r²SCAN run on Fe6CoSi in R-3m finished: bulk modulus = 183 GPa
r²SCAN run on NaBi5Nb4O18 in Cm finished: atomic volume = 14 Å³/atom
r²SCAN+rVV10 run on Ag3Ga in P-6m2 finished: magnetic moment per atom = 0.0 μB/atom
r²SCAN run on Sm2Ta2O7Cl2 in C2/m finished: G = 64 GPa, elastic modulus = 166 GPa
r²SCAN run on MnFe14Co in R3m finished: magnetic moment per atom = 2.7 μB/atom
r²SCAN run on Mg2Pd5Cu in Pbam finished: theoretical density = 9.06 g cm⁻³, energy above the convex hull of competing phases = 14 meV per atom, E_coh = 3.94 eV/atom, N(EF) = 0.45 per eV per atom
r²SCAN run on Si3As4 in P-43m finished: theoretical density = 4.22 g cm⁻³, energy above the convex hull of competing phases = 68 meV per atom, E_coh = 3.69 eV/atom
HSE06 run on BaLa2ZnO5 in I4/mcm finished: theoretical minimum vertical gap between the valence and conduction bands = 4.93 eV
r²SCAN+U+rVV10 run on nickel metasilicate (NiSiO3) in R-3 finished: bulk modulus = 247 GPa
r²SCAN run on Ca2PtN2 in I4/mmm, neutral V_N defect finished: change in total cell magnetization due to one vacancy = 2.96 μ_B
r²SCAN run on Mg2SnSe4 in Pnma, (100) surface finished: surface energy γ = 0.3 J m⁻²
HSE06, as a correction to r²SCAN run on BiCdS2Cl in Pnma, (101) surface finished: EA (HSE06) = 4.13 eV, ionization energy of the lowest-energy surface (HSE06) = 6.91 eV
r²SCAN run on Pd3B in Pnma finished: bulk modulus = 192 GPa
r²SCAN run on CaNd5Mg3 in P63/mcm, (11-21) surface finished: surface energy γ = 0.8 J m⁻²
the study of adsorption in BEEF-vdW (on RPBE's structures) run on Ti8C4N in R-3m, (0001) surface, slab: large finished: Bayesian error estimate σ for the adsorption energy of hydrogen (BEEF-vdW) = 0.09 eV
LDA run on TaFeSi in Pnma finished: bulk modulus = 264 GPa
HSE06 run on Cu2CdSiSe4 in I-42m finished: theoretical minimum vertical gap between the valence and conduction bands = 1.52 eV
r²SCAN run on YNi4In6 in P-6m2, (11-20) surface, NM calculation finished: surface energy γ = 1.0 J m⁻²
r²SCAN run on Zr5Ga2C3 in R-3m, O_i defect finished: volume occupied by a single inserted O atom = 7.1 Å^3, net spin moment change of the simulation cell after inserting one oxygen atom = 0.00 μ_B
r²SCANh run on BiNb3O9 in P2_1, NM calculation finished: theoretical energy band gap = 3.8 eV
r²SCAN0 run on Mg7In8MoF40 in P-1 (remark: the magnetic order is undecided) finished: magnetic moment per atom = 0.1 μB/atom
HSE06 run on Gd3YTa12O36 in Cm finished: theoretical band gap with SOC = 4.85 eV
r²SCAN run on Lu5Ge3 in P6_3/mcm finished: theoretical density = 9.97 g cm⁻³, energy above the convex hull of competing phases = -65 meV per atom, E_coh = 5.03 eV/atom, N(EF) = 0.43 per eV per atom
HSE06+D3 run on BaHoAgS3 in C2/m finished: theoretical density = 6.00 g cm⁻³, energy above the convex hull of competing phases = 0 meV per atom
r²SCAN run on HfTi2N4 in Cmcm, Ge_i defect finished: binding energy Eb of one inserted Ge atom = -1.57 eV, volume occupied by a single inserted Ge atom = 16.1 Å^3, net spin moment change of the simulation cell after inserting one germanium atom = 0.00 μ_B
r²SCAN run on Gd12Nb3VO28 in C2/m (remark: the magnetic order is undecided) finished: largest site-resolved magnetic moment = 6.87 μ_B, magnetization = 0.00 T, min(E_non-FM) − EFM = -3 meV per magnetic atom
r²SCAN run on Y16InRu15O48 in P-1 finished: bulk modulus = 201 GPa
r²SCAN run on CuAl3As2Se2 in P-4m2 finished: E_form = -0.7 eV/atom
HSE06 run on YIn15Sb16 in Cm finished: theoretical energy band gap = 0.6 eV
r²SCAN+rVV10 run on Sc3Cu2Ga in P-3m1 finished: bulk modulus = 95 GPa
HSE06 run on strontium germanate (SrGeO3) in P2_12_12_1 finished: theoretical energy band gap = 5.4 eV; vs measured: SrGeO3 (cubic perovskite, Pm-3m): band gap 2.7 eV
r²SCAN+D4 run on 1T-TaTe2 in P-3m1 finished: magnetic moment per atom = 0.0 μB/atom